DFT results

hafnium oxysulfide (P213) by DFT (PBEsol) -> atomic volume 14.9 Å³ per atom
Ni2InBi (Immm) by DFT (PBE) -> atomic volume 17.7 Å³ per atom
ordered In0.5Ga0.5P (Pmn21), +2% uniaxial deformation along [100] by GFN1-xTB (tight binding) -> atomic volume 24.2 Å³ per atom
ordered Sn0.5Si0.5O2 (P21), +1% biaxial strain parallel to (010) by rigid-ion Morse (force field) (remark: doubtful: it relaxed to a cell whose proportions differ from the given one's by over 8%) -> atomic volume 14.8 Å³ per atom
Ti2Sn3O10 (P42/mnm) by DFT (r2SCAN) -> atomic volume 11.4 Å³ per atom
cinnabar (mercury sulfide) by PET-OMat-S+D3(BJ) (machine-learned potential) -> atomic volume 23.7 Å³ per atom [observed: volume 23.55 Å³/atom (diffraction)]
Ti3Co3Ge2Si (P-6), -1% biaxial strain parallel to (0001) by DFT (r2SCAN) -> atomic volume 13.1 Å³ per atom
ordered Zn2Ge0.5Si0.5O4 (I-4) by DFT (PBE) -> atomic volume 12.2 Å³ per atom